We ran HSE06@PBE on Zr$_2$SrBaO$_6$ [Cmcm] and found that its calculated band-gap energy is 5.27 eV.
When Al$_3$ScCd$_2$O$_8$ [R$\bar{3}$m] is calculated with PBEsol, the direction-averaged hole mass m$_h$ (harmonic mean) is 1.169 m0.
When zinc-blende ZnS is calculated with PBEsol+U, the calculated minimum direct band gap is 2.402 eV. Experimentally, ZnS (F-43m) has a band gap of 3.54 eV (sphalerite, 298 K).
When MnLi$_2$F$_6$ [P$\bar{3}$1c] ((0001)-layered antiferromagnetic order) is calculated with PBE+U (remark: doubtful: it includes the strain energy of another functional's geometry), the E − E$_{FM}$ (FM-initialized reference) is 0.85 meV per Mn atom.
When NiSi$_2$ [Fm$\bar{3}$m] (biaxial ε$_∥$ = +1.5%, (001) plane) is calculated with LDA, the volume per atom is 12.8 A^3/atom. Experimentally, unstrained NiSi2 (Fm-3m) has a volume of 13.17 Å³/atom (diffraction).
We ran PBE on Zr$_2$PbBaO$_6$ [Pmm2] (biaxial ε$_∥$ = +2%, (001) plane) and found that its strain energy is 8.778 meV per atom and its average in-plane stress (σ$_{xx}$ + σ$_{yy}$)/2 (tensile > 0) is 4.828 GPa.
When Ga2AlAs3 [P3m1] is calculated with HSE06@PBE, the calculated minimum direct band gap is 1.238 eV.
We ran TPSS on SnCs$_2$I$_6$ double perovskite (uniaxial [111] strain of -2.25%) (remark: doubtful) and found that its direction-averaged hole mass m$_h$ (harmonic mean) is 0.985 m0.
We ran PBE on CdSiN$_2$ [R3m] (at p = 8 GPa) and found that its a is 3.101 Å, its c-axis lattice parameter is 17.14 Å, its ρ$_{calc}$ is 5.880 g/cm³, its mean nearest-neighbour (NN) spacing is 1.824 Å, its shortest N–neighbor distance in the first coordination shell is 1.621 Å and its maximum first-shell N–neighbour separation r$_{max}$ is 1.901 Å.
When TaTi [Cmmm] (uniaxial [100] strain of +1.5%) is calculated with MACE-MPA-0 (machine-learned potential), the volume per atom is 17.6 A^3/atom.
When VOCl [Pmmn] (biaxial ε$_∥$ = -1.6%, (001) plane) is calculated with r²SCAN+D3(BJ), the a is 3.267 Å, the b is 3.690 Å, the c-axis lattice parameter is 7.988 Å, the ρ$_{calc}$ is 3.531 g/cm³, the mean nearest-neighbour (NN) spacing is 2.083 Å and the shortest Cl–neighbor distance in the first coordination shell is 2.360 Å. Experimentally, VOCl (orthorhombic Pmmn, paramagnetic) has a = 3.77, b = 3.297, c = 7.907 Å (150 K, neutron powder diffraction, on the paper's own axes). Experimentally, unstrained VOCl (FeOCl type, Pmmn) has a density of 3.44 g/cm³ (298 K, pycnometer).
We ran TPSS on MoTiSi [P3m1] and found that its formation energy from the elements is -0.06 eV atom⁻¹.